DFT results

| compound | space group | case | method | remark | result | experiment |
|---|---|---|---|---|---|---|
| TiLa2SrO6 | R32, rhombohedral | - | BLYP | - | theoretical Eg^dir 2.328 eV | - |
| Pb3Ba | R-3m, rhombohedral | [0001], [11-20] shear strain component = +0.75% | r²SCAN | - | mean NN distance 3.377 angstrom; shortest center-to-vertex distance in the Ba coordination polyhedron 3.696 angstrom; maximum distance from Ba to its first-shell neighbors 3.773 angstrom | - |
| BaCaTi2O6 | P4/mmm | +0.5% uniaxial strain along [110] | B3LYP | - | theoretical Eg^dir 3.805 eV | - |
| NbScLaNaO6 | C2/m, monoclinic | under uniaxial strain of +3% in the [100] direction, other dimensions fixed | r²SCAN | - | strain energy 8.858 meV atom⁻¹; applied uniaxial stress (σ > 0 for tension) 7.375 GPa | - |
| Pb2SeTe | P3m1, trigonal | - | revPBE | - | theoretical Eg 1.29 eV | PbSe0.5Te0.5 (alloy, Fm-3m): band gap 0.3 eV (300 K, optical gap) |
| WAsBi | Pmn21, orthorhombic | - | GGA-PBE | - | D_calc 11.30 g cm⁻³; mean NN distance 2.620 angstrom; lattice parameter along the a axis 3.231 angstrom; unit cell dimension b 6.846 angstrom; length of lattice vector c 6.214 angstrom; mean distance d_avg of the 3 nearest atoms from the As site 2.515 angstrom | - |
| In3Ni4Si3 | Pm, monoclinic | - | SevenNet-0 (machine-learned potential) | doubtful: it relaxed to a cell whose proportions differ from the given one's by over 8% | formation enthalpy -0.28 eV/atom | - |
| W5Ti2 | Fmmm, orthorhombic | - | PET-OMAD-S (machine-learned potential) | - | formation enthalpy -0.02 eV/atom | - |